formula, space group, method, mean atomic volume [Å³/atom], expt.
Au6ZnCu, P4/mmm, SG4, 16, -
Ta2Mo2C3, C2/m, DFT-r2SCAN, 12, -
VRh3Ga2, P4/mmm, DFT-r2SCAN, 13, -
ordered HfS0.2Se1.8, Cm, r²SCAN+D3(BJ), 25, -
Pd2NiTe2, Ibam, DFT-PBEsol, 18, -
ordered CdSe0.75Te0.25, R3m, bond-order (force field), 29, -
Zn6Te5Se, I222, DFT-r2SCAN, 25, -
ZnCN2 (zinc cyanamide), R-3m, vdW-DF2, 12, "ZnCN2 (I-42d): volume 13.16 Å³/atom (293 K, diffraction)"
LaCuGa3, I4mm, DFT-r2SCAN, 19, "volume 19.17 Å³/atom (293 K, diffraction)"
RuCo2Pt2Al5, Amm2, DFT-r2SCAN, 13, -
YAuO2, R-3m, MACE-MPA-0 (machine-learned potential), 17, -
ZrSHBr, R3m, SevenNet-l3i5+D3(BJ) (machine-learned potential), 18, -